DFT results

compound  symmetry  system  method  remark  result  measured
cubic Ba2BiTaO6  Fm-3m  -  DFT (PBEsol)  -  cell volume per atom 15.8 Å^3/atom  -
CdHe2TiF6  Fm-3m  -  WC  -  calculated smallest direct gap 4.927 eV  -
AlB4N5  I-4  at 8 GPa  DFT (PBEsol)  -  cell volume per atom 6.5 Å^3/atom  -
BeCdO2  I-42d  +2% uniaxial strain along [100]  MACE-MPA-0 (machine-learned potential)  -  strain energy 1.728 meV/atom; axial stress under uniaxial loading (tensile positive) 2.626 GPa  -
zinc-blende ZnTe  -  -  HSE06 hybrid DFT  -  calculated smallest direct gap 2.246 eV  band gap = 2.3 eV (300 K)
Ta4Zr2C3  P3m1  -  PET-OMAD-S (machine-learned potential)  -  G_VRH 82.08 GPa; Young's modulus E in the Hill approximation 214.3 GPa; single-crystal elastic constant C11 348.8 GPa; single-crystal elastic constant C12 96.69 GPa; single-crystal elastic constant C13 106.2 GPa; single-crystal elastic constant C33 336.3 GPa  -
MnCo2S4  P-1  -  r2SCAN meta-GGA  not the ground state; doubtful: it relaxed to a cell whose proportions differ from the given one's by over 8%  Γ-point frequency of the computational cell's topmost phonon branch 380.3 1/cm; maximum atom-resolved spin moment 4.199 Bohr magnetons  -
Hf2Mn3Ir  R-3m  -2% biaxial strain in the (11-20) plane  r2SCAN meta-GGA  not the ground state  magnetic moment 1.23 μB per atom  -
w-BN  P6_3mc  -  DFT (PBEsol)  -  cell volume per atom 5.9 Å^3/atom  BN (F-43m): volume = 5.91 Å³/atom (diffraction)
CsCa4P2As  P4/mmm  -  MACE-MPA-0 (machine-learned potential)  -  cell volume per atom 34.1 Å^3/atom  -
Sc3N2  P-3m1  +1.5% biaxial strain in the (0001) plane, other dimensions held  WC  -  average DOS within approximately ±0.2 eV of the Fermi level 0.326 states/eV per atom  -
Li4CaAs2  R-3m  -  GAM  -  electron effective mass m* 0.34 m₀  -
CrCo5  P-62m  -  r2SCAN meta-GGA  doubtful  cell volume per atom 11.0 Å^3/atom  -
AuInGa2  P4/mmm  on the lattice of AuInSn2  HSE06 hybrid DFT  doubtful  average band velocity magnitude at EF 9.339 10⁵ m/s  -
CaAlLaAg  P4mm  -  BEEF-vdW  -  cell volume per atom 27.2 Å^3/atom  -
CsKIn2O2  Cm  -  MACE-MPA-0 (machine-learned potential)  -  formation enthalpy -1.12 eV atom⁻¹  -